Calculated properties

orthorhombic AlTaO₄ [No. 36] by SCAN → calculated bandgap energy 3.78 eV
wurtzite BeO by GW (G0W0@LDA) → calculated bandgap energy 10.64 eV [measured: band gap = 10.6 eV (wurtzite)]
trigonal Ti₂VCu₃ [No. 156] by AM05 → calculated bandgap energy 0.00 eV
hexagonal Y₂InGaS₆ [No. 187], at 1.5 GPa by HSE06@PBE → calculated bandgap energy 1.30 eV
trigonal YAl₂N₃ [No. 164] by PBE → calculated bandgap energy 0.65 eV
monoclinic LiScAs₂O₇ [No. 5] by vdW-DF-C09 → calculated bandgap energy 3.24 eV
Zn2Cd4SeTe5 [Pmm2] by PBEsol → calculated bandgap energy 0.63 eV
51R-SiC [No. 160], +1.6% (0001) biaxial strain, out-of-plane dimension fixed by PBE → calculated bandgap energy 1.94 eV [measured: unstrained SiC (hexagonal, P63mc): band gap = 2.86 eV (single crystal, 300 K, indirect, optical absorption)]
tetragonal ZrSiO₄ [No. 141], under uniaxial strain of -4.5% in the [110] direction by PBE0@PBE → calculated bandgap energy 7.45 eV [measured: unstrained ZrSiO4 (body-centred tetragonal, I41/amd): band gap = 6.5 eV (approximate experimental value)]
GeSi3 [R3m] by GW (G0W0@PBE) → calculated bandgap energy 1.04 eV
Na2LaYO4 [C2/m], -1% uniaxial strain along [100] by r²SCAN → calculated bandgap energy 4.67 eV
orthorhombic NaTa₃O₈ [No. 59], under uniaxial strain of -1.2% in the [010] direction by HSE06@PBE → calculated bandgap energy 5.05 eV
orthorhombic SnWO₅ [No. 26], +1% biaxial strain parallel to (100) by PBEsol → calculated bandgap energy 2.02 eV
trigonal MoSSe [No. 164], P3̄m1-type order, 10% pairs of dissimilar atoms by PBE0@PBE → calculated bandgap energy 1.67 eV [measured: MoSSe (P3m1): optical gap = 1.78 eV (film, 1 layer, 0 K, photoluminescence of the neutral exciton)]
tetragonal Pb₃HfSn₂O₉ [No. 123], at 5 GPa by HSE06@PBE → calculated bandgap energy 3.48 eV
half-Heusler LuNiBi [No. 216] by LDA (remark: doubtful: the gap is so narrow that the bands may be crossed or inverted) → calculated bandgap energy 0.11 eV